Calculated properties

Zn3Bi2 in Pn-3m; DFT-PBEsol; formation enthalpy: 0.30 eV atom⁻¹
cubic NbPbO₃ in Pm3̄m, cubic; DFT-PBEsol; atomic volume: 13.2 Å³/atom
tetragonal NbHfO₄ in P4̄m2, tetragonal, +2% equibiaxial strain in (001), other strain components zero; DFT-PBE; ΔE vs. the undeformed cell: 15.37 meV atom⁻¹; mean biaxial stress (tension positive): 11.20 GPa
rhombohedral Mg₂AsBr in R3m, rhombohedral; PET-OMat-S+D3(BJ) (machine-learned potential); elastic constant C44: 8.23 GPa; isotropic Poisson ratio (VRH): 0.346; isotropic aggregate V_P: 3.741 km/s; polycrystalline transverse sound velocity: 1.817 km/s; Debye temperature derived from elastic moduli: 200.4 K
rhombohedral Pb₅SSe₂Te₂ in R3m, rhombohedral; revTPSS; calculated direct gap E_g,dir: 0.455 eV
orthorhombic AlB₆N₆Sb in Fmm2, orthorhombic; GFN1-xTB (tight binding); atomic volume: 10.7 Å³/atom
monoclinic Al₂GaInSb₄ in Pm, monoclinic; PET-OMAD-S (machine-learned potential); formation enthalpy: -0.10 eV atom⁻¹
KCu4In6 in P-6m2, on the lattice of KAu4In6; DFT (LDA); DOS within ~0.4 eV of E_F: 0.347 states/eV per atom
rhombohedral cadmium chloride in R3̄m, rhombohedral, biaxial ε_∥ = +1%, (0001) plane; PBE+D3(BJ); ε_⊥ (normal to the (0001) plane): -0.993 %
orthorhombic SnSi₃C₄ in Amm2, orthorhombic, +1.5% uniaxial deformation along [001]; PET-OMat-S (machine-learned potential); ΔE vs. the undeformed cell: 2.163 meV atom⁻¹; tension-positive uniaxial stress: 3.914 GPa
hexagonal gallium phosphide, -1.6% uniaxial deformation along [0001]; DFT-PBEsol; calculated band gap E_g: 1.14 eV [experiment: GaP (P63mc): band gap 2.19 eV (nanostructure, film, 10 K, photoluminescence excitation)]
orthorhombic AlGa₃N₂As₂ in Cmm2, orthorhombic, biaxial ε_∥ = -1%, (001) plane; DFT-PBEsol; maximum first-shell bond length around nitrogen: 2.059 angstrom; ε_⊥ (normal to the (001) plane): 1.198 %
tetragonal Y₆AlC₂Pb in P4/mmm, tetragonal, biaxial ε_∥ = -1%, (001) plane; DFT (LDA); ε_⊥ (normal to the (001) plane): 0.350 %
anatase TiO2 in I41/amd; DFT-PBEsol; static dielectric constant κ: 48.6 [experiment: static permittivity 31 (anatase)]
WMoSe4 in P-6m2, +1.5% biaxial strain in the (0001) plane, other dimensions held; PET-OMat-S+D3(BJ) (machine-learned potential) (remark: without LO-TO splitting); top zone-centre optical mode: 342 cm^-1
tetragonal Sn₂SSe in P4/mmm, tetragonal; DFT-PBEsol; atomic volume: 24.9 Å³/atom
trigonal Mo₂WTe₆ in P3m1, trigonal; DFT (LDA); calculated direct gap E_g,dir: 0.951 eV
CuAu-ordered Ga2AsP in P-4m2, +2% biaxial strain in the (001) plane; rSCAN; atomic volume: 22.2 Å³/atom
tetragonal Sn₂AlLiP₄ in I4̄, tetragonal, under 3 GPa pressure; PET-OMat-S (machine-learned potential); atomic volume: 22.2 Å³/atom
orthorhombic RbAs in P2₁2₁2₁, orthorhombic, under 3 GPa pressure; DFT-PBEsol; a-axis length: 6.346 angstrom; b: 6.574 angstrom; c-axis length: 11.44 angstrom; crystallographic density D_x: 4.466 g/cm3; avg. NN distance r_NN: 2.864 angstrom; mean first-shell distance at the Rb site: 3.387 angstrom [experiment: RbAs (P212121): a = 6.581, b = 6.916, c = 12.047 Å (diffraction, on the paper's own axes)]
orthorhombic AlIn₄Sb₄As in Imm2, orthorhombic; DFT-PBE; atomic volume: 33.8 Å³/atom
tetragonal SnMgO₂ in I4mm, tetragonal; PBE+D3(BJ); formation enthalpy: -1.91 eV atom⁻¹
hexagonal MoTiN₂ in P6̄m2, hexagonal; PW91; DOS within ~0.2 eV of E_F: 0.582 states/eV per atom; ⟨v_F⟩: 2.665 10⁵ m/s
rhombohedral Al₂PAs in R3m, rhombohedral, biaxial ε_∥ = -3%, (0001) plane; DFT-PBE; harmonic mean of the directional hole effective masses: 0.320 m₀; ΔE vs. the undeformed cell: 21.83 meV atom⁻¹; mean biaxial stress (tension positive): -5.466 GPa
orthorhombic GaIn₃PSb₃ in Pmm2, orthorhombic, +2.25% equibiaxial strain in (001), other strain components zero; DFT-PBEsol; avg. NN distance r_NN: 2.714 angstrom; d_min(P–first shell): 2.648 angstrom; maximum first-shell bond length around phosphorus: 2.648 angstrom
tetragonal SnBaO₂ in P4mm, tetragonal; HSE06@PBE (remark: doubtful: the k-points may have missed a band edge, or a crossing of bands); calculated band gap E_g: 1.50 eV
KLaHf2O6 in P4/mmm; SCAN (remark: doubtful); harmonic mean of the directional hole effective masses: 1.579 m₀
GeBiSbTe₄, 2D slab, +1% equibiaxial in-plane strain; HSE06@PBE (remark: doubtful); electron affinity: 4.93 eV
tetragonal SnZrBa₂O₆ in P4/mmm, tetragonal, biaxial ε_∥ = +1.2%, (001) plane; DFT-PBEsol; ΔE vs. the undeformed cell: 3.861 meV atom⁻¹; mean biaxial stress (tension positive): 3.801 GPa
rock-salt scandium monoselenide in Fm3̄m, cubic, +2.4% uniaxial deformation along [111]; MACE-MPA-0 (machine-learned potential); ΔE vs. the undeformed cell: 2.006 meV atom⁻¹; tension-positive uniaxial stress: 1.319 GPa
rhombohedral Zn₄MgS₅ in R3m, rhombohedral; DFT-PBE; crystallographic density D_x: 3.570 g/cm3; avg. NN distance r_NN: 2.366 angstrom; a-axis length: 3.883 angstrom; c-axis length: 47.67 angstrom; mean Mg-site bond distance (CN = 4): 2.425 angstrom
monoclinic VMo₃S₇Se in Cm, monoclinic; PBE+D3(BJ); a-axis length: 24.60 angstrom; b: 3.164 angstrom; c-axis length: 5.480 angstrom; crystallographic density D_x: 5.129 g/cm3; avg. NN distance r_NN: 2.383 angstrom; angle β between the conventional lattice vectors a and c: 102.8 °